Computed values

HSE06 predicts that Zn on Ga's site next to a vacancy of Ga in zinc-blende GaSb (space group F-43m) (remark: the host may rearrange around Zn_Ga–v_Ga(0); shallow levels aren't counted) has a maximum stable charge of 0 e.
r2SCAN with HSE06 band edges gives interstitial H in CoAsS (space group Pmn21) (in the growth that favours it most) an energy of formation for net charge +1 with the electron chemical potential at the VBM of 1.60 eV and an energy of formation for net charge 0 with the electron chemical potential at the VBM of 2.40 eV.
r2SCAN with HSE06 band edges predicts that N on O's site in Mg2SiO4 (space group P-3m1) (site 2d at 1/3 2/3 0.73) has an unpaired electron count at charge +1 of 2, an unpaired electron count at charge 0 of 1 and an unpaired electron count at charge -1 of 0.00.
r2SCAN predicts that a (011̄2)-oriented Co₄ZnSi₃ surface (space group R3, no. 146) (top layer Si, then CoSi) has a workfunction of 5.1 eV.
In experiments on BiTe (P-3m1), the formation enthalpy is -34 kJ/mol, or -0.1762 eV/atom (298 K, EMF of concentration cells). r2SCAN+rVV10 gives bismuth monotelluride (BiTe) (space group P3̄m1, no. 164) a formation enthalpy of -0.2 eV/atom.
r2SCAN gives a (101̄0)-oriented LaNb₇O₁₉ surface (space group P321, no. 150) (top layer 2 O, then O and 3 O) an energy of filled surface states above the top of the valence band of 0.20 eV and a directionally averaged tensile surface stress of 2.9 N/m.
r2SCAN+rVV10 predicts that a (101)-oriented Sc₄AsTe₄ surface (space group C2/m, no. 12) (top layer Sc₄AsTe₄, then Sc₄AsTe₄) has a shift of the outer As atoms toward the vacuum, relative to the slab midplane of 0.01 Å.
r2SCAN with HSE06 band edges predicts that substitutional Li on the Ca site in calcium selenogallate (CaGa₂Se₄) (space group Fddd, no. 70) (Wyckoff position 16g (0.12, 0.12, 0.37), chemical potential limit giving the lowest defect formation energy) (remark: further charges may be stable) has an energy of formation for net charge 0 with the electron chemical potential at the VBM of 1.34 eV and an energy of formation for net charge -1 with the electron chemical potential at the VBM of 1.77 eV.
r2SCAN predicts that a (331)-oriented pyrochlore Lu₂V₂O₇ surface (top layer O, then O and Lu₃VO₄ and, on the other side, top layer 2 O, then O) has a mean surface excess energy per unit area of 1.11 J m⁻² and a directionally averaged mean tensile surface stress f of 1.5 N/m.
HSE06 gives the (112) surface of Ba2Ca2BiSbS (space group I4mm) (ending in half a plane of Ca over Ba and Sb, from the bulk band edges) an electron affinity (EA) of 1.7 eV.
PBE0 gives a defect pair of substitutional Zn on the Sn site and substitutional Al on the Sn site in rutile tin dioxide (space group P4₂/mnm, no. 136) (remark: the host may rearrange around Al_Sn–Zn_Sn(0)) a complex binding energy (Al_Sn⁰ + Zn_Sn⁰ -> (Al_Sn-Zn_Sn)⁰, positive = bound) of 1.24 eV.
r2SCAN+rVV10 with HSE06 band edges gives Sb on Ge's site in BaCu2GeSe4 (space group P3121) a PL band width W(300 K) for hole capture by the 0 state of 0.24 eV.
HSE06 gives Cu at an interstitial site in beta-gallium oxide (space group C2/m, no. 12) an emission FWHM at room temperature for electron capture in charge state +2 of 0.71 eV.
r2SCAN+rVV10 with HSE06 band edges gives Te vacancy in Cd4Te3S (space group Pmn21) (site 2a at 0 0.16 0.62) (remark: further charges may be stable) a zero-phonon line energy E_ZPL for capture of an electron by the defect with charge +1 of 1.22 eV, a structural relaxation energy after a defect of charge +1 captures an electron of 0.70 eV, an avg. phonon energy (e⁻ capture at q = +1) of 12 meV, a HR factor S, lower limit (e⁻ capture, charge state +1) of 59.0, a classical barrier for nonradiative electron capture in the +1 charge state of 0.10 eV and a peak photon energy emitted if electron capture by the +1 charge state is radiative of 0.52 eV.
HSE06 predicts that a (110)-oriented Ge₄TeSe₃ surface (space group Pmn2₁, no. 31) (top layer half a plane of Te, then Ge, from the bulk band edges) has an ionization energy of 4.8 eV.
HSE06 gives the (011) surface of ScVO2(SeO3)2 (space group P21/c) (ending in half a plane of O over Se, O, O, half a plane of O and ScO, from the bulk band edges) an electron affinity (EA) of 4.1 eV.
DD-RSH-CAM gives H at an interstitial site in zinc arsenate (Zn₃(AsO₄)₂) (space group P2₁/c, no. 14) (remark: further charges may be stable) a (+1/−1) defect level above the top of the valence band of 5.79 eV and a (+1/−1) defect level below the bottom of the conduction band of 0.94 eV.
r2SCAN predicts that a defect pair of H at an interstitial site and a vacancy on the O sublattice in HZO (HfZrO₄) (space group Pc, no. 7) (alloy with ordered site occupancy) has a complex binding energy (V_O⁺² + Hᵢ⁺¹ -> (V_O-Hᵢ)⁺³, positive = bound) of -0.11 eV, a complex binding energy (V_O⁰ + Hᵢ⁻¹ -> (V_O-Hᵢ)⁻¹, positive = bound) of 0.82 eV, a complex binding energy (V_O⁻¹ + Hᵢ⁻¹ -> (V_O-Hᵢ)⁻², positive = bound) of 0.79 eV and a complex binding energy (V_O⁻² + Hᵢ⁻¹ -> (V_O-Hᵢ)⁻³, positive = bound) of 0.65 eV.
r2SCAN with HSE06 band edges gives a vacancy on the Nb sublattice in LaMg₂NbN₄ (space group Pmn2₁, no. 31) (remark: further charges may be stable) a (+3/+1) defect level above the top of the valence band of 1.21 eV, a (+3/+1) defect level below the bottom of the conduction band of 2.30 eV, a (+1/−1) defect level above the top of the valence band of 2.23 eV, a (+1/−1) defect level below the bottom of the conduction band of 1.28 eV, a (−1/−5) defect level above the top of the valence band of 2.59 eV and a (−1/−5) defect level below the bottom of the conduction band of 0.91 eV.
r2SCAN gives a neutral vacancy on the S sublattice in La₂ZrS₅ (space group Pnma, no. 62) (8d site (0.08, 0.53, 0.67), S-rich conditions) a formation energy E_f of 3.4 eV.
HSE06 gives a (101)-oriented CuIrSiS₄ surface (space group Imma, no. 74) (top layer half a plane of Si, then Cu, from the bulk band edges) an electron affinity (EA) of 3.9 eV.
r2SCAN predicts that a (110)-oriented La₁₁Y₅O₂₄ surface (space group C2, no. 5) (top layer La₃O₄, then LaO₂, from the bulk band edges) has an ionization energy of 4.0 eV.
r2SCAN predicts that the (211) surface of Ca3Ir4Ge4 (space group I-43m) (ending in CaIrGe over 2 Ir) has a workfunction of 3.8 eV.
PBE0 gives a defect pair of substitutional Sc on the Hf site and substitutional Lu on the Hf site in baddeleyite-type hafnium oxide (remark: the host may rearrange around Lu_Hf–Sc_Hf(+1)) a (+1/0) defect level above the top of the valence band of 0.88 eV.